Calculated properties

When ordered Cd0.5Zn0.5Se (space group R3m, no. 160) is calculated with PBEsol, the volume per atom is 25 Å³/atom. We ran LAK on zincblende Sn0.5Ge0.5 and found that its volume per atom is 31 Å³/atom. We ran PBEsol on cubic Ag2O ((001)-plane biaxial strain: -1%) and found that its volume per atom is 17 Å³/atom. Experimentally, unstrained Ag2O (Pn-3m) has a volume of 17.98 Å³/atom (diffraction). We ran PBE on WC-type TaC and found that its volume per atom is 12 Å³/atom. Experiment gives TaC (Fm-3m) a volume of 11.04 Å³/atom (diffraction).